According to PBEsol, Fe$_{3}$C$_{2}$Ge (P6$_{3}$/mmc, hexagonal) has a formation enthalpy of 0.1 eV per atom. At the PBEsol level, FeNbS$_{2}$Se$_{2}$ (P$\bar{6}$m2, hexagonal) shows a magnetization M of 0.3 Bohr magnetons per atom. According to r²SCAN, BaAlGeH (P3m1, trigonal) (-2.25% [0001] uniaxial strain) has a mean atomic volume of 21 Å³ per atom. In experiments on unstrained BaAlGeH (P3m1), the volume is 21.32 Å³/atom (300 K, diffraction). According to PBEsol, betaII-lithium orthovanadate (remark: without LO-TO splitting) has a highest phonon wavenumber at q = 0 (without LO–TO splitting) of 844 1/cm. Measurements on it find a highest zone-centre phonon of 884 cm⁻¹ (powder, infrared absorption). At the PBE level, Ni3Cu (I4/mmm) (-3% uniaxial strain along [110]) shows a mean density of states in a window of roughly ±0.2 eV centred on E$_{F}$ of 1.284 states/eV per atom, an avg. Fermi velocity v$_{F}$ of 2.143 10⁵ m/s, a DOS spin polarization near E$_{F}$ of -68.05 %, a largest local spin magnetic moment μ$_{spin}$ of 0.542 μ_B, a strain-induced change in total energy of 7.908 meV/atom and a σ (uniaxial, tension positive) of -7.933 GPa. According to PBE, Hf4MoTa5Si6 (P3) (remark: doubtful: it includes the strain energy of another functional's geometry) has a formation enthalpy of -0.6 eV per atom. At the SevenNet-0 (machine-learned potential) level, NiAgCu$_{2}$ (P4mm, tetragonal) shows a Hill shear modulus of 30.12 GPa, a VRH Young's modulus of 84.24 GPa, a C$_{11}$ of 182.4 GPa, a C$_{12}$ of 109.1 GPa, a C$_{13}$ of 131.5 GPa and a C$_{33}$ of 140.6 GPa. According to PBE, Ga$_{3}$O$_{4}$ (Fd$\bar{3}$m, cubic) (+1.6% [001] uniaxial strain) has a mean density of states in a window of roughly ±0.4 eV centred on E$_{F}$ of 0.205 states/eV per atom, a strain-induced change in total energy of 1.057 meV/atom and a σ (uniaxial, tension positive) of 1.858 GPa. At the PBE level, Fe$_{4}$Co$_{3}$Pt (Cmmm, orthorhombic) (+1% [010] uniaxial strain) shows a mean density of states in a window of roughly ±0.2 eV centred on E$_{F}$ of 0.993 states/eV per atom, a DOS spin polarization near E$_{F}$ of -69.53 %, a largest local spin magnetic moment μ$_{spin}$ of 2.814 μ_B, a strain-induced change in total energy of 0.277 meV/atom and a σ (uniaxial, tension positive) of 0.587 GPa. According to PET-OMat-S (machine-learned potential), Rb$_{2}$K$_{2}$PCl (R$\bar{3}$m, rhombohedral) has a Hill shear modulus of 4.85 GPa, a VRH Young's modulus of 12.41 GPa, a C$_{11}$ of 18.19 GPa, a C$_{12}$ of 6.50 GPa, a C$_{13}$ of 5.42 GPa and a C$_{33}$ of 14.10 GPa. At the PBE level, Ca$_{2}$ZnN$_{2}$ (I4/mmm, tetragonal) (-2.4% [110] uniaxial strain) shows a lowest zone-center optical phonon frequency (negative if imaginary) of 147.6 1/cm. At the HSE06@PBE level, hexagonal diamond silicon (P6$_{3}$/mmc, hexagonal) (-1.2% [1$\bar{1}$00] uniaxial strain) shows a calculated energy band gap of 0.8 eV. Experiment gives unstrained Si (4-layer polytype, P63/mmc) a band gap of 1.2 eV (optical transmission). According to PBE, high-temperature clinoenstatite (magnesium metasilicate) (remark: without LO-TO splitting) has a highest phonon wavenumber at q = 0 (without LO–TO splitting) of 1033 1/cm. As measured, MgSiO3 (R-3) has a highest zone-centre phonon of 802 cm⁻¹ (powder, 293 K, Raman spectroscopy). At the PET-MAD-S 1.6 (machine-learned potential) level, PdAuSn$_{6}$Bi$_{2}$ (P2, monoclinic) (under biaxial strain of -1.2% in the (100) plane) shows a mean atomic volume of 26 Å³ per atom. At the PBE level, Ta$_{2}$O$_{5}$ (tantalum pentoxide) (Pmmn, orthorhombic) (under biaxial strain of +0.5% in the (001) plane) shows a first-shell Ta bond distance (max.) of 2.235 Å and a strain component in the direction normal to (001) of -0.249 %. At the rev-vdW-DF2 level, Pb$_{2}$SnI$_{6}$ (P3m1, trigonal) (under biaxial strain of +3% in the (0001) plane) shows a mean atomic volume of 43 Å³ per atom.